| formula | symmetry | case | measured | functional | remark | result |
|---|---|---|---|---|---|---|
| monoclinic AlIn2B2N5 | #8 | - | - | PBEsol | - | m_h* (harmonic average over directions) 1.070 m₀ |
| C16H12N8O2 | P-1 | - | - | r2SCAN+D3(BJ)-ATM | - | m_h* (harmonic average over directions) 3.183 m₀ |
| monoclinic SnGe4SiN8 | #6 | +5.4% shear strain between [100] and [010] | - | PBEsol | doubtful | m_h* (harmonic average over directions) 1.682 m₀ |
| triclinic C4H6N4O3S2 | #2 | -1.5% biaxial strain in the (100) plane | - | HSE06+D3(BJ) | doubtful | m_h* (harmonic average over directions) 6.732 m₀ |
| hexagonal Fe2Al2BaO7 | #176 | at 4.5 GPa | - | r2SCAN | doubtful | m_h* (harmonic average over directions) 1.856 m₀ |
| rhombohedral SnZn2SiO6 | #146 | on the lattice of Zn2SnGeO6 | - | r2SCAN | doubtful | m_h* (harmonic average over directions) 2.658 m₀ |
| orthorhombic YCa3NP2 | #71 | on the lattice of Ca3LaNP2 | - | TASK | - | m_h* (harmonic average over directions) 0.433 m₀ |
| monoclinic Al2Ga5InAs8 | #5 | at 1.5 GPa | - | r2SCAN | - | m_h* (harmonic average over directions) 0.168 m₀ |
| monoclinic ordered Hf0.25Ti0.75O2 | #8 | -1% biaxial strain in the (001) plane | - | r2SCAN | - | m_h* (harmonic average over directions) 2.790 m₀; strain energy E_s 2.338 meV per atom; mean in-plane stress (negative in compression) -2.881 GPa |
| monoclinic Mo2W2Se3Te5 | #8 | at 4 GPa | - | r2SCAN+rVV10 | - | m_h* (harmonic average over directions) 1.058 m₀ |
| triclinic Al3Co3Nb2TaLi3 | #1 | - | - | r2SCAN | doubtful: the gap is so narrow that the bands may be inverted | m_h* (harmonic average over directions) 1.093 m₀ |
| trigonal PbBa2Te3 | #164 | - | - | PBEsol | - | m_h* (harmonic average over directions) 0.461 m₀; G_H 18.92 GPa; E_VRH 48.22 GPa; C11 59.20 GPa; C12 17.69 GPa |
| tetragonal CsIF | #139 | - | - | LDA | - | m_h* (harmonic average over directions) 1.198 m₀ |
| tetragonal Sn4Ti2SrBaO12 | #107 | -1% biaxial strain in the (001) plane | - | PBEsol | - | m_h* (harmonic average over directions) 0.750 m₀; strain energy E_s 0.628 meV per atom; mean in-plane stress (negative in compression) -0.671 GPa |
| C8H6N2S6 | P21/c | at 2 GPa | - | mTASK | - | m_h* (harmonic average over directions) 1.044 m₀ |
| trigonal Zn4CdMgTe6 | #156 | - | - | LDA | - | m_h* (harmonic average over directions) 0.287 m₀ |
| C12H10Br2CdN2O4 | P-1 | - | - | OFR2 | doubtful | m_h* (harmonic average over directions) 1.279 m₀ |
| rhombohedral tungsten(IV) sulfide | - | +4.5% shear strain between [1-100] and [11-20] | WS2 (single-layer 2H, P63/mmc): hole mass 0.45 m_e (monolayer, doped, 85 K, ARPES) | rev-vdW-DF2 | - | m_h* (harmonic average over directions) 0.676 m₀; strain energy E_s 10.69 meV per atom; σ_shear 4.220 GPa |
| Ca3Mg6BiSb2As3 | P31m | - | - | PBEsol | - | m_h* (harmonic average over directions) 0.238 m₀ |
| triclinic SrSbVO5 | #2 | - | - | LDA | - | m_h* (harmonic average over directions) 1.530 m₀ |
| monoclinic Sn3CdPb2S6 | #12 | - | - | r2SCAN-L | - | m_h* (harmonic average over directions) 0.204 m₀; median of the optical transition energies 2.818 eV |
| orthorhombic BiLi9Sb2 | #71 | +1.5% biaxial strain in the (001) plane, other dimensions held | - | HSE06 | doubtful: the k-points may have missed a band edge, or a crossing of bands | m_h* (harmonic average over directions) 0.247 m₀ |
| monoclinic C18H8Se4 | #14 | - | - | r2SCAN+D3(BJ) | - | m_h* (harmonic average over directions) 1.131 m₀ |
| cubic Hg3BeS4 | #215 | at 0.5 GPa | - | LDA | - | m_h* (harmonic average over directions) 0.824 m₀ |